First-principles data

With r2SCAN meta-GGA, we obtain for Ba2CN2Cl2 (space group C2/m) (remark: without LO-TO splitting) a top zone-centre optical mode of 2042 cm^-1.

With HSE06 hybrid DFT, we obtain for CoGe2 (space group Cmce) (remark: without LO-TO splitting) a top zone-centre optical mode of 300 cm^-1.

Calculations on MoAgNi2 (space group I-4m2) with DFT (PBEsol) (remark: without LO-TO splitting) yield a top zone-centre optical mode of 259 cm^-1.

Calculations on Ba3PtAu2Sb3 (space group R32) (lattice fixed to that of Ba3PtAu2As3) with PET-OMat-S (machine-learned potential) (remark: without LO-TO splitting) yield a top zone-centre optical mode of 219 cm^-1.

Calculations on HfRuCoGa (space group F-43m) with MACE-MPA-0 (machine-learned potential) (remark: without LO-TO splitting) yield a top zone-centre optical mode of 205 cm^-1.

With HSE06 hybrid DFT, we obtain for Sc3S2 (space group R-3m) (remark: without LO-TO splitting) a top zone-centre optical mode of 339 cm^-1.

Calculations on 1T-HfS2 (space group P-3m1) with optB88-vdW (remark: without LO-TO splitting) yield a top zone-centre optical mode of 331 cm^-1. Experiment gives it a highest zone-centre phonon of 337.4 cm⁻¹ (1T, single crystal, 300 K, Raman scattering).

Calculations on α-cristobalite GeO2 (biaxially strained by +2% in the (110) plane) with DFT (PBEsol) (remark: without LO-TO splitting) yield a top zone-centre optical mode of 914 cm^-1. Measurements on unstrained GeO2 (rutile-type, P42/mnm) find a highest zone-centre phonon of 873 cm⁻¹ (300 K, micro-Raman spectroscopy).

Calculations on Ca4PbO5 (space group I4) (lattice fixed to that of Sr4PbO5) with DFT (PBEsol) (remark: without LO-TO splitting) yield a top zone-centre optical mode of 341 cm^-1.

Calculations on Pt4Pd6LiCu (space group I4/mmm) with MACE-MPA-0 (machine-learned potential) (remark: without LO-TO splitting) yield a top zone-centre optical mode of 401 cm^-1.

Calculations on zinc-blende CdTe (space group F-43m) (+1.6% uniaxial strain along [110], other dimensions held) with DFT-LDA (remark: without LO-TO splitting) yield a top zone-centre optical mode of 147 cm^-1. Measurements on unstrained CdTe (F-43m) find a highest zone-centre phonon of 141 cm⁻¹ (Raman scattering).

Calculations on Hf2Sn (space group I4/mmm) with DFT (PBEsol) (remark: without LO-TO splitting) yield a top zone-centre optical mode of 154 cm^-1.

With optPBE-vdW, we obtain for SiP (space group R-3m) (pressurized to 3 GPa) (remark: without LO-TO splitting) a top zone-centre optical mode of 554 cm^-1. When SiP (Cmc21) at ambient pressure is measured, the highest zone-centre phonon is 554 cm⁻¹ (polarised Raman).

With DFT (PBEsol), we obtain for Cs4AgI3 (space group Cmmm) (remark: without LO-TO splitting) a top zone-centre optical mode of 66 cm^-1.

Calculations on Ir5Pt (space group Cmmm) (+1% biaxial strain in the (001) plane) with PET-MAD-S 1.6 (machine-learned potential) (remark: without LO-TO splitting) yield a top zone-centre optical mode of 190 cm^-1.

With HSE12, we obtain for RbOsF6 (space group R-3m) (remark: without LO-TO splitting) a top zone-centre optical mode of 705 cm^-1.